Ca3HgZn2Te6 (space group P3m1)
functional: PBEsol
volume per atom: 35.9 Å3/atom

hcp Cd, at a pressure of 1.5 GPa
functional: r²SCAN+SOC
volume per atom: 21.3 Å3/atom
experiment: Cd (P63/mmc) at ambient pressure: volume 21.59 Å³/atom (diffraction)

AgCuBr<sub>6</sub> (space group P312, no. 149)
functional: PBEsol+DMFT
theoretical electronic band gap: 0.00 eV

SrSnTe2 (space group R-3m)
functional: r2SCAN
heat of formation: -1.10 eV/atom

epsilon-Ni<sub>3</sub>N
functional: r²SCAN+rVV10
volume per atom: 9.5 Å3/atom

Ag<sub>2</sub>PdPt<sub>5</sub> (space group Amm2, no. 38)
functional: PET-OMAD-S (machine-learned potential)
VRH shear modulus G: 57.35 GPa
modulus of elasticity (Hill average): 157.7 GPa
highest Γ-point phonon frequency of the simulation cell: 206.8 1/cm
Ag<sub>3</sub>Pt<sub>5</sub>–Pd<sub>3</sub>Pt<sub>5</sub> mixing energy (Amm2 endmembers as reference): -4.667 meV/atom
Voigt-Reuss-Hill Poisson ratio ν<sub>VRH</sub>: 0.375
aggregate compressional wave velocity V<sub>P</sub>: 4.032 km/s

Sr2PdGa3 (space group P-6m2)
functional: PET-OMat-S (machine-learned potential)
VRH shear modulus G: 19.19 GPa
modulus of elasticity (Hill average): 49.53 GPa
elastic stiffness c11: 87.03 GPa
elastic stiffness c12: 41.68 GPa
elastic stiffness c13: 29.36 GPa
elastic stiffness c33: 33.94 GPa

Au<sub>2</sub>AgGa (space group I4/mmm, no. 139), in the Pt<sub>2</sub>AgGa lattice
functional: PET-OMat-S (machine-learned potential)
lowest zone-centre optic mode frequency (negative when imaginary): 83.70 1/cm

Si<sub>5</sub>C (space group P-6m2, no. 187), -1% uniaxial deformation along [1-100]
functional: PET-OMAD-S (machine-learned potential)
remark: without LO-TO splitting
maximum zone-center phonon frequency (no LO-TO splitting): 724 1/cm

RuCuSn (space group P4/nmm, no. 129)
functional: MS-B86bl
heat of formation: 0.14 eV/atom

ZrVAg (space group P4/nmm, no. 129), at a pressure of 2.5 GPa
functional: HSEsol
theoretical electronic band gap: 0.00 eV

AgHg<sub>2</sub>GaTe<sub>4</sub> (space group I-42m, no. 121)
functional: r2SCAN
volume per atom: 33.0 Å3/atom